[DFT (PBE)] W3Mo in No. 10, shear strain of +3% between the [001] and [010] directions (remark: doubtful: the differences between the cells may be largely numerical noise or rounding): density of states within about 0.2 eV of the Fermi energy = 0.473 states/eV per atom, average electron speed at the Fermi level = 7.497 10⁵ m/s
[WC] La2RuVO6 in No. 123, at 5 GPa: spin polarization ratio near the Fermi energy = 60.69 %
[DFT (PBE)] LiLaRu2O6 in P4/mmm, at 20 GPa: a = 3.833 angstrom, lattice constant c = 7.508 angstrom, crystallographic density D_x = 6.682 g/cm³, ⟨d_NN⟩ = 2.037 angstrom, minimum distance from La to its nearest neighbors = 2.578 angstrom, longest La bond length in the first coordination shell = 2.711 angstrom
[DFT (PBE)] Cu2InAlO4 in No. 149: effective mass of electrons = 0.52 m_0
[DFT (PBEsol)] hexagonal WC in No. 187, biaxial ε_∥ = -3%, (0001) plane: density of states within about 0.2 eV of the Fermi energy = 0.130 states/eV per atom, E(ε) − E(0) = 57.17 meV/atom, half-trace of the in-plane stress tensor (compression negative) = -31.15 GPa
[PET-OMat-S (machine-learned potential)] TaNi3 in No. 225: formation enthalpy = -0.18 eV per atom
[PBE+U] Gd5B8Ge2 in No. 127: net spin moment = 2.38 Bohr magnetons per atom
[DFT (PBE)] L21 VMn2Si: net spin moment = 0.21 Bohr magnetons per atom
[DFT-LDA] TaNbSSe3 in No. 156, biaxial ε_∥ = +1.5%, (0001) plane (remark: doubtful): density of states within about 0.4 eV of the Fermi energy = 0.696 states/eV per atom
[SevenNet-0 (machine-learned potential)] CoNi3Si8 in No. 65: formation enthalpy = -0.41 eV per atom
[DFT (PBEsol)] orthorhombic tridymite (SiO2) in No. 20: calculated smallest valence-to-conduction band gap at the same k-point = 5.519 eV; vs experiment: SiO2 (P42/mnm): optical gap 8.75 eV (single crystal, 290 K, optical absorption threshold)
[DFT (PBE)] Al2InN3 in No. 164, biaxial ε_∥ = -1%, (0001) plane: calculated smallest valence-to-conduction band gap at the same k-point = 2.729 eV
[DFT (PBE)] Fe3Co in Pm-3m: crystallographic density D_x = 7.988 g/cm³, ⟨d_NN⟩ = 2.553 angstrom, a = 3.611 angstrom, mean bond length between the Co site and its 12 nearest neighbours = 2.553 angstrom
[HSE06@PBE] Li2TaNbO6 in No. 148: calculated band gap = 4.72 eV
[WC] Sr2AlTaO6 in P4/mmm: calculated band gap = 1.02 eV
[rev-vdW-DF2] GeBi2Ga2Te7 in No. 164: calculated band gap = 0.00 eV
[DFT (PBEsol)] ZnSO4 in F-43m, at 4.5 GPa (remark: without LO-TO splitting): top zone-centre optical mode = 1193 cm⁻¹
[DFT (PBE)] HfSSe, ultrathin sheet, -1.6% uniaxial strain along the shortest lattice vector: CBM depth below vacuum = 5.02 eV
[DFT-LDA] Fe4SeTe3 in No. 99, under uniaxial strain of -3% in the [100] direction: net spin moment = 1.11 Bohr magnetons per atom
[MACE-MPA-0 (machine-learned potential)] K2TaSbO6 in No. 123: V/N = 13.1 Å³/atom
[PBE+D3] SrLaGaO4 in I4mm, -1.5% biaxial strain in the (110) plane: E(ε) − E(0) = 5.584 meV/atom, half-trace of the in-plane stress tensor (compression negative) = -4.357 GPa
[MS2] GeSi3 in No. 26, shear strain of +6.75% between the [001] and [100] directions: E(ε) − E(0) = 15.55 meV/atom, shear component of the stress tensor = 3.672 GPa
[PET-OMat-S (machine-learned potential)] SiGe5P8 in No. 6 (remark: without LO-TO splitting): top zone-centre optical mode = 487 cm⁻¹
[DFT (PBEsol)] PbSi5C3Ge3 in No. 156, uniaxial strain ∥ [1-100]: +2.25%, transverse dimensions constant: density of states within about 0.4 eV of the Fermi energy = 0.109 states/eV per atom, E(ε) − E(0) = 4.301 meV/atom, uniaxial stress (tension positive) = 3.661 GPa
[DFT (PBE)] Li2CuClBr2 in P3m1: crystallographic density D_x = 3.775 g/cm³, ⟨d_NN⟩ = 2.547 angstrom, a = 3.867 angstrom, lattice constant c = 9.263 angstrom, mean bond length between the Li site and its 6 nearest neighbours = 2.747 angstrom
[DFT (PBEsol)] La2TiO5 in No. 62, biaxial ε_∥ = +2%, (001) plane: effective mass of electrons = 2.21 m_0
[r2SCAN meta-GGA] SnCS4 in C2/m: directionally averaged hole effective mass (harmonic mean) = 0.211 m_0
[B3LYP] SnSiO4 in Cmmm: calculated smallest valence-to-conduction band gap at the same k-point = 4.306 eV
[DFT (PBE)] FeNiSi4 in No. 123: formation enthalpy = -0.37 eV per atom
[DFT (PBEsol)] NaInO2 in R-3m: effective mass of electrons = 0.27 m_0
[PBE+D3(BJ)] AlB7N8 in No. 42: effective mass of electrons = 0.93 m_0
[PET-OMat-S (machine-learned potential)] Ni4SiGe3 in No. 6, under uniaxial strain of +1% in the [001] direction: E(ε) − E(0) = 0.428 meV/atom, uniaxial stress (tension positive) = 1.004 GPa